At the GGA-PBE level, a neutral iron antisite on the antimony site (FeSb) in LaFe4Sb12 (space group No. 204) (calculated in a cell of 34 atoms) (remark: doubtful) shows a net spin moment of the cell of 1.212 μB and a largest spin moment on one atom of 2.532 μB.

According to GGA-PBEsol, TiWMo2Al12 (space group No. 2) has a calculated band gap of 0.00 eV.

At the r2SCAN+rVV10 level, a two-dimensional crystal of HfTaTe4 (space group No. 10) (2 layers thick) shows a cleavage energy of 0.37 J/m2.

At the MACE-MPA-0 (machine-learned potential) level, Li2ZnGeO4 (space group C2/m) shows a bulk modulus of 109 GPa.

According to PW91, ZrTiSi4 (space group Amm2) has a density of states within about 0.4 eV of the Fermi level of 0.272 states/eV per atom.

At the DFT-LDA level, a neutral Si vacancy in tetragonal WSi2 (space group I4/mmm) (27-atom cell) shows a density of states within about 0.4 eV of the Fermi level of 0.331 states/eV per atom.

At the GGA-PBE level, a (11-20)-oriented Al2NP surface (space group No. 160) (3.5 Å thick layer) shows a surface energy of 0.40 J/m2.

At the PET-OMat-S (machine-learned potential) level, Cs2PbCdBr6 (space group No. 123) shows an elastic constant C44 of 5.37 GPa and a highest zone-centre vibration of the computed cell of 156.7 cm⁻¹.

When SnO2 (P42/mnm) is measured, the electron affinity is 4.9 eV. According to revPBE, a (001)-oriented tetragonal rutile SnO2 surface (8.0 Å thick layer) has an electron affinity of 5.52 eV.

According to MACE-MPA-0 (machine-learned potential), a substitutional manganese impurity (MnMo) in bcc Mo (on 1 of 32 sublattice sites) has a substitution energy of 0.33 eV.

According to SevenNet-0 (machine-learned potential), vacancy-ordered double perovskite Cs2SnCl6 has a longitudinal speed of sound in a polycrystal of 1.819 km/s, a transverse speed of sound in a polycrystal of 0.874 km/s and an elastic Debye temperature of 89.65 K.

At the GGA-PBE level, copper at the iron position (CuFe) (8-fold site) in Fe3Co2Ni (space group No. 123) (biaxial ε∥ = -3% on (001), 8.33% Cu) shows a lattice constant a of 2.780 Å, a lattice constant c of 8.886 Å, a mean distance from the doped site to its 8 nearest neighbours of 2.484 Å and a change in volume per atom of -0.563 %.

At the TPSS level, chlorine at the nitrogen position (ClN) (next to 2 Hf, 1 Ti and 3 Zr) in HfZr2TiN4 (space group No. 10) (on 1 of 16 sublattice sites) shows a density of states within about 0.4 eV of the Fermi level of 0.357 states/eV per atom.

At the revPBE+D3(BJ) level, C substituting for N in willemite-II Si3N4 (space group I-43d) (1 in 16) shows a net spin moment of the cell of 1 μB and a largest spin moment on one atom of 0.377 μB.

At the GGA-PBE level, a (10-10)-oriented Hf2ZrC3 surface (space group No. 164) (5.7 Å thick layer) shows a work function of 4.05 eV.

According to PBE+D3(BJ), gallium at the tin position (GaSn) in romarchite (SnO) (-0.75% (001) epitaxial strain, dopant fraction 1/16) has a substitution energy of 0.55 eV.

According to DFT-LDA, lead at the indium position (PbIn) in InGaSSe (space group No. 160) (on 1 of 7 sublattice sites) (remark: doubtful: it includes the strain energy of another functional's geometry) has a substitution energy of 1.48 eV.

According to GGA-PBE, a neutral H vacancy (next to 2 Cs and 4 Rb) in CsRb3H4 (space group Pm-3m) (32-atom cell, from the pure elements) (remark: doubtful: it includes the strain energy of another functional's geometry) has a defect formation energy of 1.39 eV.

At the GGA-PBEsol level, titanium at the vanadium position (Ti_V) in LiVF3 (space group No. 161) (12.5% Ti doping) shows a lattice constant a of 5.154 Å, a lattice constant c of 14.05 Å, a mean distance from the doped site to its 6 nearest neighbours of 2.087 Å and a change in volume per atom of 0.608 %.

In the lab, WTe2 (Pmn21) shows a formation enthalpy of -38 kJ/mol (single crystal, 298.15 K, fluorine combustion calorimetry). At the GGA-PBE level, 2H-WTe2 (remark: doubtful: it includes the strain energy of another functional's geometry) shows an energy of formation of 0.04 eV/atom.

Experimentally, GaSe (P63/mmc) has a band gap of 3.5 eV (film, doped, 1 layer, 77 K, scanning tunnelling spectroscopy). According to HSE06@PBE, a two-dimensional crystal of β-GaSe (space group No. 194) (2 layers thick) has a calculated band gap of 2.24 eV.

At the GGA-PBEsol level, Ag6AlIn5O12 (space group No. 162) shows a density of 7.131 g/cm³, a mean distance to the nearest neighbour of 2.056 Å, a lattice constant a of 5.569 Å, a lattice constant c of 12.49 Å, a mean distance from In to its 6 nearest neighbours of 2.177 Å and a mean distance from Al to its 6 nearest neighbours of 1.958 Å.

According to DFT-LDA, a sheet of InSbSTe2 (space group R3m) (1 layer) has a calculated band gap of 0.17 eV.

At the MS2 level, the (010) surface of Ge3SSeTe (space group Cm) (10.0 Å film) shows an electron affinity of 4.34 eV.

According to GGA-PBE, oxygen at the nitrogen position (ON) in rock-salt YN (space group No. 225) (on 1 of 16 sublattice sites) has a lattice constant a of 4.897 Å, a mean distance from the doped site to its 6 nearest neighbours of 2.485 Å and a change in volume per atom of -0.474 %.

At the HSE06@PBE level, a neutral Te vacancy (site 2 of 3) in a sheet of Sb4SeTe5 (20-atom cell) shows a calculated gap between filled and empty levels of 0.434 eV.

At the GGA-PBE level, a (110)-oriented RuNiCu surface (space group No. 107) (3.7 Å thick layer) shows a work function of 4.85 eV.

According to PBE+D3(BJ), a two-dimensional crystal of HfNbS4 (space group No. 10) (layer number N = 1) has a work function of 5.35 eV.

According to WC, a neutral missing zinc atom (VZn) (next to 2 Cd, 2 Li, 6 Pt and 2 Zn) in LiPt3CdZn3 (space group No. 115) (32-atom supercell, referenced to the pure elements) (remark: doubtful: it includes the strain energy of another functional's geometry) has a defect formation energy of 1.89 eV.

According to r2SCAN+D3(BJ), P substituting for Se (site 2 of 2) in Sn2S3Se (space group P3m1) (25% P) has a lattice constant a of 3.680 Å, a lattice constant c of 24.17 Å, a mean distance from the doped site to its 3 nearest neighbours of 2.696 Å and a change in volume per atom of -0.727 %.

According to DFT-LDA, Mg2CdZnO4 (space group No. 156) has a volume of 12.4 Å³/atom.

According to DFT-LDA, a (010)-oriented HfZrSi2 surface (space group No. 26) (10.5 Å thick layer) has a density of states within about 0.2 eV of the Fermi level of 0.660 states/eV per atom.